Calculated properties

We ran r2SCAN on CdBi2PbO6 in R3, no. 146 and found that its calculated band gap is 2.19 eV.
We ran HSE06 on RbK2LaBr6 in R3, no. 146 (-1% biaxial strain in the (0001) plane) and found that its calculated band gap is 5.79 eV.
When HgSc2Se2Te2 in C2, no. 5 is calculated with LDA, the calculated band gap is 0.93 eV.
When post-perovskite MgGeO3 (+2.25% uniaxial strain along [010]) is calculated with r2SCAN50, the calculated band gap is 8.20 eV. As measured, unstrained MgGeO3 (Pbca) has an optical gap of 5.68 eV (polycrystal, 295 K, diffuse reflectance).
We ran r2SCAN+D4 on Ca3BSbO3 in P6_3/mmc, no. 194 and found that its calculated band gap is 2.56 eV.
We ran evGW@r2SCAN on CuGeF6 in P-1 and found that its calculated band gap is 9.33 eV.
When PdTaNbS4Se2 in Cm, no. 8 is calculated with rVV10, the calculated band gap is 0.00 eV.
When AlSe in Fm-3m, no. 225 is calculated with HSE06+D3(BJ), the calculated band gap is 0.00 eV.
We ran GW (G0W0@r2SCAN) on ZnGeO3 in R-3, no. 148 (on the lattice of ZnHfO3) and found that its calculated band gap is 2.63 eV.
When Mg3Au2Cu in Cmmm is calculated with mBEEF, the calculated band gap is 0.00 eV.
When Sr3CaSe4 in Cmmm, no. 65 is calculated with GW (G0W0@HSE06), the calculated band gap is 3.74 eV.
We ran LDA on YScAlN3 in P3m1, no. 156 (+1.6% uniaxial strain along [1-100]) and found that its calculated band gap is 0.21 eV.